Simulation summary

According to HSE06, NaO2Cl [C2/c] (+1% uniaxial strain along [001]) has a computed smallest direct gap of 4.294 eV.
At the PBEsol level, Cs3RbCu2P2 [Pm] (remark: doubtful) shows a mean electronic relative permittivity of 7.217 and a long-wavelength refractive index (mean over directions) of 2.686.
According to PET-MAD-S 1.6+D3(BJ) (machine-learned potential), Na2LiP [P63/mmc] (remark: without LO-TO splitting) has a top optical phonon of 352 cm-1.
According to DD-RSH-CAM, Pb2CdO2Cl2 [C2/m] has a computed band gap of 4.15 eV.
At the TM level, GaAl2PBi2 [Imm2] shows an energy of formation of 0.03 eV/atom.
According to PBEsol, Rb2PdS2 [Immm] (+1% uniaxial strain along [100]) has a static permittivity of 9.5.
According to LDA, Y4O [Pm-3m] (remark: doubtful) has a density of states within about 0.2 eV of the Fermi level of 1.004 states/eV per atom.
At the PBEsol level, Ga3Al2AsSb4 [R3m] shows a lowest optical phonon at the zone centre (negative if imaginary) of 32.64 cm⁻¹.
According to r2SCAN+D3(BJ), Be4Se3S [I4mm] has an energy of formation of -0.85 eV/atom.
At the PBEsol level, In2ScAl2N5 [R3m] (on the lattice of In2GaAl2N5) (remark: doubtful) shows a static permittivity of 10.8.
At the PET-MAD-S 1.6 (machine-learned potential) level, In2AlNSb2 [P3m1] shows an elastic constant C44 of 21.45 GPa, a Poisson's ratio (Hill average) of 0.335, a longitudinal speed of sound in a polycrystal of 3.928 km/s, a transverse speed of sound in a polycrystal of 1.956 km/s and an elastic Debye temperature of 221.1 K.
According to PET-OMat-S (machine-learned potential), HfAuZn2 [F-43m] has a volume of 17.1 Å³/atom.
At the HSE06 level, LaZn2Ga3 [P6/mmm] shows a computed band gap of 0.00 eV.
According to HSE06, cubic perovskite BaMoO3 (-1% uniaxial strain along [111]) has a computed band gap of 0.00 eV.
According to r2SCAN, LaScInN3 [Imm2] has an energy of formation of -1.14 eV/atom.
Experimentally, unstrained AlAs (sphalerite, F-43m) has an electronic permittivity of 8.16 (extrapolated to high frequency) and a refractive index of 3.2 (at 540 nm). At the PBEsol level, AlAs (+3% uniaxial strain along [110], other dimensions held) shows a lowest optical phonon at the zone centre (negative if imaginary) of 336.4 cm⁻¹, a mean electronic relative permittivity of 9.744 and a long-wavelength refractive index (mean over directions) of 3.122.
According to PET-OMat-S (machine-learned potential), La3GaC [Pm-3m] has an energy of formation of -0.29 eV/atom.
At the r2SCAN level, Ti3Ag [Pm-3n] (-3% biaxial strain in the (001) plane) shows a density of 6.488 g/cm³, a mean distance to the nearest neighbour of 2.573 Å, a shortest distance from Ti to its first shell of neighbours of 2.447 Å, a longest distance from Ti to its first shell of neighbours of 3.162 Å and a strain normal to the (001) plane of 2.211 %.
At the r2SCAN+D3(BJ) level, Ga5Al3TeSe7 [P3m1] (-0.75% biaxial strain in the (0001) plane) shows a volume of 25.1 Å³/atom.
According to PBEsol, Ag2AlBS4 [I-4] (+1.5% biaxial strain in the (001) plane) (remark: without LO-TO splitting) has a top optical phonon of 611 cm-1.
According to r2SCAN+D3(BJ), Li4AgBr5 [R3m] has a mean electronic relative permittivity of 2.886, a long-wavelength refractive index (mean over directions) of 1.699 and a birefringence (extraordinary less ordinary index) of -0.003.
When PbSbO2Br (alloy, I4/mmm) is measured, the band gap is 2.67 eV (UV/Vis diffuse reflectance). According to HSE06, PbSbO2Br [I4mm] has a computed band gap of 2.24 eV.
At the HISS level, ZrAl2 [P6/mmm] shows a lowest optical phonon at the zone centre (negative if imaginary) of 157.5 cm⁻¹.
At the SOGGA11 level, ScGaTe3 [Cmc21] shows a computed band gap of 0.40 eV.